Calculated properties

At the PBEsol level, ordered Ga0.6Al0.4As (space group I-4m2) (+2% (001) biaxial strain) shows an energy relative to the unstrained structure of 5.876 meV per atom and a half-trace of the in-plane stress tensor (compression negative) of 2.075 GPa.

According to OFR2, Mo3Pt12Al (space group P4/mmm) has a D(E) averaged from about 0.4 eV below to about 0.4 eV above EF of 0.858 states/eV per atom, a degree of spin polarisation around EF of 25.69 % and a largest single-site spin moment (m_max) of 1.526 μB.

At the rev-vdW-DF2 level, Sb2Ga2SSe5 (space group P-3m1) (+0.5% axial strain in the [11-20] direction) shows a D(E) averaged from about 0.2 eV below to about 0.2 eV above EF of 0.181 states/eV per atom, an energy relative to the unstrained structure of 0.129 meV per atom and a uniaxial stress σ (positive in tension) of 0.362 GPa.

According to MS-PBEl, Rh7Au (space group Fm-3m) has a formation enthalpy of 0.11 eV atom⁻¹.

According to HSE06+D3, SeO2Cl2 (space group Fdd2) (at 4 GPa) has a volume of 19.2 Å3/atom.

At the PET-OMAD-S (machine-learned potential) level, Mg2Cd3S3Te2 (space group R3m) shows a formation enthalpy of -0.73 eV atom⁻¹.

According to r2SCAN, ScIn2Al2As5 (space group R3m) has a direction-averaged hole mass mh (harmonic mean) of 0.243 m0.

According to LDA, YScZnIn (space group P-43m) has a D(E) averaged from about 0.4 eV below to about 0.4 eV above EF of 0.712 states/eV per atom.

At the r2SCAN level, Ca2PdCuP2 (space group P-6m2) (-1% (0001) biaxial strain) shows a volume of 19.0 Å3/atom.

At the MACE-MPA-0 (machine-learned potential) level, Cu2InGaO4 (space group P-6m2) shows a volume of 13.0 Å3/atom.

At the HSE03 level, Hf2Zr2Pt3Au (space group P1) shows a theoretical electronic band gap of 0.00 eV.

At the PBEsol level, TaW2BC (space group Pmc21) shows a bulk modulus B0 of 324 GPa.

At the MACE-MPA-0 (machine-learned potential) level, molybdenum hemicarbide (space group Pbcn) (+1.5% (100) biaxial strain) shows an energy relative to the unstrained structure of 6.687 meV per atom and a half-trace of the in-plane stress tensor (compression negative) of 5.671 GPa.

According to GFN1-xTB (tight binding), B4NP2As (space group P3m1) (at 5 GPa) has a volume of 10.6 Å3/atom.

At the r2SCAN level, LiS (space group P63/mmc) (+4.5% biaxial strain in the (0001) plane, other dimensions held) shows an electron effective mass m* of 0.66 m0.

At the LAK level, Ca2IrO4 (space group I4/mmm) shows a reflectance R at λ = 589 nm of 10.85 %, a 589 nm refractive index of 1.953, an absorption index k at 589 nm of 0.206, a 193 nm refractive index of 2.763 and an absorption index k at 193 nm of 1.071.

According to PBEsol, VNbO4 (space group P-4m2) has a formation enthalpy of -2.44 eV atom⁻¹.

According to optB88-vdW, α-molybdenum diboride has a volume of 8.9 Å3/atom. Measurements on it find a volume of 8.14 Å³/atom (diffraction).

At the r2SCAN level, pyrochlore Y2V2O7 (+0.75% (111) biaxial strain) shows a cell parameter a of 10.04 Å, a calculated density of 5.143 g/cm³, a mean NN distance of 2.001 Å, a shortest Y–X distance (X in the first shell) of 2.172 Å, a longest Y bond length in the first coordination shell of 2.180 Å and a (111) out-of-plane strain of -0.368 %. As measured, unstrained Y2V2O7 (Fd-3m) has a = 10.014 Å (X-ray diffraction).

At the LDA level, ordered AlTe0.5Se0.5 (space group P63mc) shows a direction-averaged hole mass mh (harmonic mean) of 0.306 m0.

According to HSE06, GeAs2Te4 (space group R-3m) (+2% axial strain in the [11-20] direction) has a theoretical lowest direct bandgap of 0.403 eV.

At the WC level, La2NiPtO6 (space group C2/m) (↑↑↓ spin order) shows a largest single-site spin moment (m_max) of 1.410 μB and an energy relative to the FM-initialized state of -6.431 meV per Ni atom.

At the HSE06 level, Ta2Cd (space group I4/mmm) shows a D(E) averaged from about 0.2 eV below to about 0.2 eV above EF of 0.776 states/eV per atom, an average electron speed at the Fermi level of 4.300 10⁵ m/s, a single-crystal elastic constant C11 of 171.9 GPa, a single-crystal elastic constant C12 of 196.0 GPa, a single-crystal elastic constant C13 of 105.7 GPa and a single-crystal elastic constant C33 of 186.8 GPa.

At the PBEsol level, Mg2Gd3In (space group Cmmm) shows a volume of 26.6 Å3/atom.

At the rVV10+U+SOC level, Ho2CN2O2 (space group P-3m1) shows a net magnetization of 1.11 Bohr magnetons per atom.

At the BEEF-vdW level, Mg2Pt4AlGa3 (space group Fmm2) (remark: doubtful: it includes the strain energy of another functional's geometry) shows a formation enthalpy of -0.67 eV atom⁻¹.

According to MACE-MPA-0 (machine-learned potential), In3Al2Sb3As2 (space group Cm) (+2% (001) biaxial strain) has a volume of 31.1 Å3/atom.

According to r2SCAN, PbCd4S5 (space group Imm2) has a volume of 27.2 Å3/atom.

At the r2SCAN level, FeNiAl2 (space group P4/mmm) shows a volume of 11.6 Å3/atom.

According to TM, LaTlInBiSe4 (space group P2/m) has a volume of 30.2 Å3/atom.

According to SevenNet-0 (machine-learned potential), BaCuZnAl (space group R3m) has a formation enthalpy of -0.24 eV atom⁻¹.

According to r2SCAN+D3(BJ), Hf2ZrNbS8 (space group P3m1) (at 2 GPa) has a theoretical electronic band gap of 0.00 eV.